Calculations on a Hf-for-Ti substitution in Al₄Ni₂CoTi (P4/mmm, #123) (substituted fraction x = 1/4) with HSE06 yield a near-Fermi-level density of states (DOS, window half-width ≈ 0.4 eV) of 0.311 states/eV per atom.

Calculations on an Au-for-Ag substitution in Cu₇Ag (Fmmm, #69) (substituted fraction x = 1/4) with vdW-DF2 yield a substitutional energy of -0.39 eV.

Calculations on a neutral Pd-on-vanadium antisite defect in NiPd₂VGe₂ (P-4m2, #115) (supercell of 24 atoms) with r2SCAN yield a near-Fermi-level density of states (DOS, window half-width ≈ 0.4 eV) of 0.538 states/eV per atom, a spin polarization ratio near the Fermi energy of -12.18 %, a total spin magnetic moment of the cell of 9.18 μ_B and a largest atomic spin magnetic moment of 2.108 μ_B.

Calculations on a neutral C interstitial in FeRh2S4 (I41/amd) (28-atom cell, from the pure elements) with LDA (remark: doubtful: it includes the strain energy of another functional's geometry) yield an E_f of 2.13 eV.

Calculations on Hf2CoNiSi2 (R3m) with HISS yield a near-Fermi-level density of states (DOS, window half-width ≈ 0.4 eV) of 0.206 states/eV per atom, a spin polarization ratio near the Fermi energy of -92.17 % and a largest atomic spin magnetic moment of 1.494 μ_B.

Calculations on Bi substituting for Mn in CaMnC2O6 (R-3) (1 in 4) with BEEF-vdW (remark: doubtful: it includes the strain energy of another functional's geometry) yield a substitutional energy of 3.46 eV.

With HSE06, we obtain for Al substituting for Ge in Mn3Fe2Ge3 (P63/mcm) (1 in 12) a near-Fermi-level density of states (DOS, window half-width ≈ 0.4 eV) of 0.269 states/eV per atom, a spin polarization ratio near the Fermi energy of -26.11 %, a total spin magnetic moment of the cell of 59.87 μ_B and a largest atomic spin magnetic moment of 3.708 μ_B.

With r2SCAN, we obtain for a neutral Cu vacancy (site 3 of 3) in Sn₂Cu₉Mg (C2/m, #12) (supercell of 36 atoms) a mean outward NN displacement Δr around the defect of -0.026 Å and a maximum displacement of a host atom from its unrelaxed position of 0.205 Å.

With HISS, we obtain for a Ca-for-Zn substitution in chalcopyrite SnZnAs₂ (I-42d, #122) (substituted fraction x = 1/8) a calculated maximum gap around the Fermi energy of 1.079 eV and a calculated energy separation between the highest filled and lowest empty states of 1.079 eV. In experiments on undoped SnZnAs2 (I-42d), the band gap is 0.7 eV (polycrystal, thermal gap from Arrhenius slope of high-temperature conductivity).

Calculations on a Te-for-Se substitution (site 1 of 3) in a sheet of ordered HfS₀.₅Se₁.₅ (substituted fraction x = 1/18) with rev-vdW-DF2 (remark: doubtful: it includes the strain energy of another functional's geometry) yield a substitutional energy of 0.85 eV.

Calculations on a (10-10)-cut slab of Sn₂Al₃PtCa₃ (slab thickness of about 12 Å, indexed in the ordered cell, Ca atoms nearest the surface replaced with Li) with HSE06 yield a WF of 4.29 eV.

With r2SCAN, we obtain for C14 Zn₂Ti (P6₃/mmc, #194) a near-Fermi-level density of states (DOS, window half-width ≈ 0.4 eV) of 0.436 states/eV per atom, a spin polarization ratio near the Fermi energy of -6.00 % and a largest atomic spin magnetic moment of 1.215 μ_B.

Calculations on Bi substituting for Sn (site 1 of 3) in Sn5HgSe6 (C2/m) (1 in 15) with BEEF-vdW yield a near-Fermi-level density of states (DOS, window half-width ≈ 0.4 eV) of 0.275 states/eV per atom.

Calculations on a 2D form of BiSbSe₃ (Pmn2₁, #31) (1-layer) with SG4 yield a m_e* of 0.13 m_0.

Calculations on the (010) surface plane of YLuO₄ (Cm, #8) (d_slab = 9.1 Å) with LDA (remark: doubtful: it includes the strain energy of another functional's geometry) yield a γ_surf of 1.62 J m⁻².

With r2SCAN+rVV10, we obtain for a neutral S vacancy (next to 2 Ag and 3 Cr) in TaCr₃Ag₂S₈ (P2/m, #10) (supercell of 28 atoms) (remark: not the ground state) a calculated maximum gap around the Fermi energy of 0.745 eV and a calculated energy separation between the highest filled and lowest empty states of 0.745 eV.

With HSE06, we obtain for the (11-20) surface plane of Ga₂Cu₄ZrSc (P-6m2, #187) (d_slab = 6.2 Å) a WF of 4.48 eV.

With r2SCAN, we obtain for neutral Ar at an interstitial site in AlGa₂ZnBa (I-4m2, #119) (vs. pure elements, 25 atoms/cell) an E_f of 4.97 eV.

With r2SCAN+D3(BJ), we obtain for a Te-for-Sb substitution (site 3 of 4) in In₆PAsSb₄ (P1, #1) (substituted fraction x = 1/8) a calculated energy separation between the highest filled and lowest empty states of 0.000 eV.

With PBEsol, we obtain for SnHfCd₂Cu₄S₈ (Amm2, #38) (remark: doubtful: it relaxed to a cell whose proportions differ from the given one's by over 8%) a m_h* (harmonic average over directions) of 0.323 m_0 and a mixing energy relative to Cu₂CdSnS₄ and Cu₂CdHfS₄ in the I-42m structure of 0.800 meV per atom.

Calculations on a Sb-for-Ag substitution in chalcopyrite InAgTe₂ (substituted fraction x = 1/8) with r2SCAN yield a unit cell dimension a of 6.622 Å, a lattice parameter c of 12.87 Å, a mean dopant–neighbour distance over the 4 closest atoms of 3.024 Å and a relative change in volume per atom of 3.438 %.

With TM, we obtain for Ba substituting for La in Sr2La2O5 (Cmce) (1 in 8) (remark: doubtful: the moment doesn't fit the electron count, so bands are partly filled on this k-mesh) a total spin magnetic moment of the cell of 0.800 μ_B and a largest atomic spin magnetic moment of 0.093 μ_B.

Calculations on a neutral Ag vacancy in AgMgBa (P4/nmm, #129) (supercell of 24 atoms) with HSE06 yield a near-Fermi-level density of states (DOS, window half-width ≈ 0.4 eV) of 0.655 states/eV per atom.

Calculations on a neutral Sn-on-Se antisite defect (site 4 of 4) in Sn₂Pb₅Se₇ (Immm, #71) (supercell of 28 atoms) with r2SCAN (remark: doubtful: the moment doesn't fit the electron count, so bands are partly filled on this k-mesh) yield a total spin magnetic moment of the cell of 0.816 μ_B and a largest atomic spin magnetic moment of 0.193 μ_B.

Calculations on a (001) film of EuVO4 (about 11 Å thick) with PBEsol yield a WF of 6.81 eV.

With r2SCAN, we obtain for MoVTi₆C₆N₂ (Pm, #6) a D_calc of 5.643 g/cc, an average nearest-neighbour interatomic distance of 2.124 Å, a unit cell dimension a of 5.244 Å, a unit-cell parameter b of 3.030 Å, a lattice parameter c of 10.05 Å and a conventional unit-cell parameter β of 100.0 degrees.

With HSE06, we obtain for a (110)-cut slab of Al₅Cu₂Ni₂Ru (slab thickness of about 8 Å, indexed in the ordered cell, Al atoms nearest the surface replaced with Pt) a near-Fermi-level density of states (DOS, window half-width ≈ 0.2 eV) of 0.388 states/eV per atom.

Calculations on ZnGa2Se4 (Fd-3m) with GAM yield an isotropic shear modulus μ (Hill approximation) of 17.41 GPa, a Young's modulus E in the Hill approximation of 46.57 GPa, an elastic modulus C11 of 54.68 GPa, an elastic modulus C12 of 44.44 GPa, an elastic modulus C44 of 36.95 GPa and a Poisson's ratio (Hill) of 0.338.

With HISS+SOC, we obtain for the (001) surface plane of PtS₂ (Fd-3m, #227) (d_slab = 7.5 Å) an E_vac − E_CBM of 5.29 eV.

Calculations on a neutral Y vacancy (site 1 of 2) in Y6As5S (C2/m) (36-atom cell, from the pure elements) with r2SCAN yield an E_f of 4.91 eV.

Calculations on AlZn₂Pd₆La₃ (P-3m1, #164) with WC yield a near-Fermi-level density of states (DOS, window half-width ≈ 0.4 eV) of 0.520 states/eV per atom.

With r2SCAN, we obtain for a Re-for-Cr substitution in L12 Pt₃Cr (substituted fraction x = 1/8) a near-Fermi-level density of states (DOS, window half-width ≈ 0.4 eV) of 1.004 states/eV per atom, a spin polarization ratio near the Fermi energy of 48.60 %, a total spin magnetic moment of the cell of 22.79 μ_B and a largest atomic spin magnetic moment of 3.325 μ_B.